First-principles data

| compound | space group | system | experiment | theory | remark | result |
|---|---|---|---|---|---|---|
| CaCo2BP | I4mm | Mn substituting for Co, 1 in 10 | - | r2SCAN+rVV10 | - | density of states within about 0.4 eV of the Fermi level 0.431 states/eV per atom |
| Mo2CoNi2Si4 | Imm2 | - | - | DFT-r2SCAN | - | volume 13.8 Å³/atom |
| RuIr | Pmma | (001) surface plane, film 4.7 angstroms in thickness | - | HLE17 | doubtful | density of states within about 0.2 eV of the Fermi level 1.360 states/eV per atom |
| YAgPd6O8 | Pm-3 | substitutional N on the O site (N(O)), 1 of 16 replaced | - | DFT-HSE06 | doubtful | net spin moment of the cell 1 μB |
| B19 TiAu martensite | - | - | ordered moment = 0.15 μB (orthorhombic Pmma, for Ti, neutron diffraction) | PBEsol+SOC | - | density of states within about 0.2 eV of the Fermi level 0.907 states/eV per atom; largest spin moment on one atom 0.679 μB; largest orbital moment on one atom, in size 0.009 μB |
| Co2PtSi2 | - | film with its surfaces parallel to the (100) planes, ≈13-Å-thick layer with the outermost Co substituted by Ni, indices in the ordered crystal's lattice basis | - | DFT-PBEsol | - | work function 5.07 eV |
| Hf2TaNi | P4/mmm | (110) surface plane, film 13.2 angstroms in thickness | - | DFT-PBEsol | - | work function 4.15 eV |
| WIr7 | Fm-3m | neutral Ir-on-W antisite, 32-atom cell, W-rich | - | LAK | doubtful: it includes the strain energy of another functional's geometry | formation energy 1.37 eV |
| AuLi4 | I4/m | - | - | DFT-HSE06 | - | density of states within about 0.4 eV of the Fermi level 0.299 states/eV per atom |
| InGaAsSb | P222_1 | (110) surface plane, film 17.3 angstroms in thickness | - | HSE12+SOC | doubtful: it includes the strain energy of another functional's geometry | surface energy 0.48 J/m2 |
| RuRh2Co | P4/mmm | (110) surface plane, film 3.7 angstroms in thickness | - | HISS | - | theoretical band gap 0.00 eV |
| Ruddlesden-Popper Rb3Cd2Cl7 | - | (001) surface plane, film 13.1 angstroms in thickness | - | SevenNet-l3i5 (machine-learned potential) | - | surface energy 0.09 J/m2 |
| NaBa2Ta3O9 | P-3m1 | neutral Ta monovacancy (V(Ta)) (site 1 of 2), 30-site supercell | - | DFT-r2SCAN | - | density of states within about 0.4 eV of the Fermi level 0.413 states/eV per atom |
| InAlS3 | Cmc2_1 | 2D slab, 2 ML | - | HSE06+D3 | - | cleavage energy 0.22 J/m2 |
| 2H-ScCuO2 | P6_3/mmc | substitutional Y on the Sc site (Y(Sc)), 1 of 8 replaced | - | DFT-HSE06 | - | substitution energy 0.39 eV |
| Mo2S2SeTe | R3m | substitutional P on the S site (P(S)) (site 2 of 2), 25% P doping | - | r2SCAN+rVV10 | - | lattice constant a 3.305 Å; lattice constant c 38.69 Å; mean distance from the doped site to its 3 nearest neighbours 2.384 Å; change in volume per atom -0.130 % |
| CaPt2ZnSi | P4/nmm | neutral Ca monovacancy (V(Ca)), pure-element reservoirs, 30-atom supercell | - | SOGGA | doubtful: it includes the strain energy of another functional's geometry | formation energy 3.69 eV |
| SrMn2Ge2 | Fmmm | - | SrMn2Ge2 (I4/mmm): Debye temperature = 346 K (polycrystal, calorimetric, linear Cp/T vs T^2 fit below 4 K) | DFT-r2SCAN | - | longitudinal speed of sound in a polycrystal 4.696 km/s; transverse speed of sound in a polycrystal 2.902 km/s; elastic Debye temperature 345.9 K |
| Cs4Pd2TeSe3 | Pm | - | - | DFT-r2SCAN | - | formation energy -1.02 eV/atom |
| TaVCrC2 | R3m | (11-20) surface plane, film 5.9 angstroms in thickness | - | HISS | - | magnetic moment 0.56 μB/atom |
| SrPtZn | P63/mmc | - | - | DFT-HSE06 | - | theoretical band gap 0.00 eV |
| MnAs2F12 | - | neutral F monovacancy (V(F)) (site 5 of 6) in a sheet, 45-site supercell | - | DFT-PBEsol | doubtful | ionization potential 7.33 eV |
| L10 NbIr | - | substitutional Sc on the Nb site (Sc(Nb)), 1 of 16 replaced | - | HSE03 | - | density of states within about 0.4 eV of the Fermi level 0.705 states/eV per atom |
| Y3CoNi2 | P4/mmm | neutral antisite Co on the Y sublattice (Co(Y)) (next to 8 Ni), 24-site supercell | - | DFT-PBEsol | - | density of states within about 0.4 eV of the Fermi level 0.836 states/eV per atom |